Simulation summary

Ba2PbSnO6 (P4/mmm) / GGA-PBEsol / volumetric mass density 7.724 g cm⁻³ / average nearest-neighbor distance 2.254 angstrom / a-axis length 4.213 angstrom / c lattice constant 8.436 angstrom / mean Pb-site bond distance (CN = 6) 2.131 angstrom
Cu3Se2 (P-421m), (001) in-plane biaxial strain of +2%, no out-of-plane cell relaxation / PBE+D4 / density of states within about 0.2 eV of the Fermi energy 0.849 states/eV per atom
Si4GeSn3 (P2) / GGA-PBE / volume per atom 26.2 Å3/atom
RuPdSi (P-62m), biaxially strained by +2% in the (0001) plane / WC / density of states within about 0.2 eV of the Fermi energy 0.894 states/eV per atom / near-EF spin polarization -8.56 % / maximum site-projected spin moment 0.231 Bohr magnetons
NiAs-type MoN (P63/mmc), -2.4% uniaxial strain along [0001] / GGA-PBE / volume per atom 9.9 Å3/atom; vs observed: unstrained MoN (P63mc): volume 10.01 Å³/atom (diffraction)
Mg2Sc (P63/mmc), on the lattice of Mg2Y / GGA-PBEsol / density of states within about 0.2 eV of the Fermi energy 1.187 states/eV per atom
GaSc3N (Pm-3m) / GGA-PBEsol / formation energy per atom -1.26 eV atom⁻¹
Ni3IrTi4 (P4/mmm) / GGA-PBEsol / volume per atom 13.5 Å3/atom
Ge4N4OS (Cm), biaxially strained by -3% in the (001) plane / DFT-LDA / longest N bond length in the first coordination shell 1.853 angstrom / out-of-plane strain normal to (001) 0.692 %
Al3B4N7 (Cm), at 4 gigapascals / r²SCAN+rVV10 / longest N bond length in the first coordination shell 1.576 angstrom / dilatation ΔV/V -8.356 %
YNbO4 (yttrium orthoniobate) (P21), +1.5% [001] uniaxial strain / MACE-MPA-0 (machine-learned potential) / volume per atom 12.6 Å3/atom; vs observed: unstrained YNbO4 (C2/c): volume 12.36 Å³/atom (diffraction)
ZnCd2SSe2 (I-4m2) / DFT-LDA / conduction-band effective mass 0.06 m_0
ordered Sn0.125Si0.375Ge0.5 (Pmm2), biaxially strained by +1% in the (001) plane / GFN1-xTB (tight binding) / min. optical phonon freq. at Γ (imag. as negative) 49.05 cm^-1
Zn2CdS3 (R3), (0001) in-plane biaxial strain of +2%, no out-of-plane cell relaxation / GGA-PBE / strain energy per atom 6.852 meV/atom / ⟨σ∥⟩ (tension positive) 2.646 GPa
rocksalt columbium carbide (Fm-3m), biaxially strained by -2.4% in the (001) plane / r²SCAN / min. optical phonon freq. at Γ (imag. as negative) 456.7 cm^-1
B2NP (P-3m1) / r²SCAN / density of states within about 0.2 eV of the Fermi energy 0.271 states/eV per atom / ⟨vF⟩ 10.32 10⁵ m/s